First-principles data

With r2SCAN+rVV10, we obtain for Bi4Hg3Sb2 in P-1 a magnetic moment of 0.0 Bohr magnetons per atom.
Calculations on Ba2CF2N2 in Cmce with r²SCAN yield a bulk modulus B of 61 GPa.
Calculations on Bi2TeY3 in P-3m1 with r2SCAN+rVV10 yield an ωp,mid/ωp,max (principal values) of 1, an integrated solar absorptance A_sol of an optically flat surface of 61 %, a luminous transmittance in daylight (10 nm film) of 36 %, a plasmonic FOM (−Re ε/Im ε) at 1550 nm of 2.71, an optical reflectance for 1550 nm light of 82 % and a polarised reflectance contrast ΔR at 1550 nm of 2 points.
Calculations on Hf2Ir3V in R-3m with r²SCAN yield an atomic volume of 16 A^3/atom.
Calculations on AsNV3 in Cmcm with PBEsol yield a magnetic moment of 0.0 Bohr magnetons per atom.
With r2SCANh, we obtain for As3Mg2PSi2 in C2 an atomic volume of 23 A^3/atom.
With r2SCAN+rVV10, we obtain for Ag2O4SiZn in Pc a highest piezoelectric coupling k² for thickness-longitudinal vibration of 3.0 %, a piezoelectric charge coefficient d33 along the direction of its maximum of 16.9 pC/N, a largest e33 over all crystal orientations of 0.64 C/m², a max. clamped-film piezoelectric constant e31,f of 0.87 C/m², a highest longitudinal piezoelectric g constant of 170.6 mV m/N and a maximum piezoelectric energy-harvesting FOM (e31,f)²/(ε_0ε_r) of 10.3 GPa.
With r²SCAN, we obtain for BiO2Rb in C2/c a ΔHf of -1.4 eV atom⁻¹.
With r²SCAN, we obtain for Ti2WB2 in P4/mbm a calculated density of 8.71 g/cc, an energy above the lowest-energy combination of other phases of 41 meV per atom, a cohesive energy Ec of 6.62 eV atom⁻¹ and a total density of states (TDOS) at EF of 0.43 per eV per atom.
With HSE06, we obtain for YBO3 (yttrium orthoborate) in R-3c a ΔHf of -3.2 eV atom⁻¹.
With r2SCANh, we obtain for CsO2Y in P63/mmc an optical permittivity ε_opt of 3.67, a frequency of the softest optical mode at the Brillouin-zone center of 45 cm^-1 and a frequency of the highest optical mode at the Γ point (LO–TO splitting included) of 508 cm^-1.
Calculations on the (010) surface of Mg2Pt2Ga in C2/c with r²SCAN yield an electron work function of 4.1 eV.
With r²SCAN, we obtain for trirutile-type Li2MoF6 in P42/mnm (remark: the magnetic order is undecided) a magnetic moment of 0.2 Bohr magnetons per atom.
Calculations on LiO10V4 in P1 with Boltzmann equation in r2SCAN+U yield a wave-like tunneling fraction of the lattice thermal conductivity at room temperature from the Boltzmann transport equation with r2SCAN+U of 28.82 % and a mean relative phonon linewidth at room temperature (BTE, r2SCAN+U) of 6.43 %.
With AMSET (on r2SCAN's bands), we obtain for Cu2S (dicopper sulfide) in P43212 (wavelength: 530, thickness: 500, diameter: 5, bias: 0, gap: HSE06, bands: semilocal, hole mobility: 2.7) (remark: with an input set by hand) an electron mobility (μe) in the PD of 604.1 cm² V⁻¹ s⁻¹.
With HSE06, we obtain for Ba2Si (dibarium silicide) in Pnma a magnetic moment of 0.0 Bohr magnetons per atom.
Calculations on CdSb-type zinc monoarsenide (temperature: 600, carriers: electrons, doping: 19) with phonons at Γ and the response to a field (r2SCAN+rVV10) yield a static permittivity entered in the AMSET transport calculation of 22.6 and an effective PO phonon energy ħω_PO of 20 meV.
Calculations on a (10-1) slab of Ca2MgWO6 (calcium magnesium tungstate) in P21/c with r2SCAN+rVV10 yield a γ_surf of 1.5 J m⁻².
With r2SCAN+rVV10, we obtain for stannite Cu2HgGeTe4 in I-42m a G of 22 GPa and an elastic modulus (E) of 59 GPa.
Calculations on As2S5 (diarsenic pentasulfide) in Fdd2 with r2SCAN+rVV10 yield a calculated density of 2.61 g/cc, an energy above the lowest-energy combination of other phases of 267 meV per atom and a cohesive energy Ec of 2.93 eV atom⁻¹.
Calculations on N3PZn2 in Cmc21 with DD-r2SCANH with spin-orbit coupling yield a computed band gap Eg of 4.7 eV. Experiment gives it a band gap of 4.2 eV (powder, N K-edge X-ray emission and absorption spectroscopy).
Calculations on Ag5Al3 in Amm2 with r²SCAN yield a ΔHf of 0.0 eV atom⁻¹.
Calculations on TmAgTe2 in P-3m1 with HSE06 (remark: 4f levels left out) yield a computed band gap Eg of 1.2 eV.
With r2SCAN0, we obtain for Sr3SiO5 (strontium oxyorthosilicate) in I4/mcm an optical permittivity ε_opt of 3.05, a frequency of the softest optical mode at the Brillouin-zone center of 64 cm^-1 and a frequency of the highest optical mode at the Γ point (LO–TO splitting included) of 1039 cm^-1.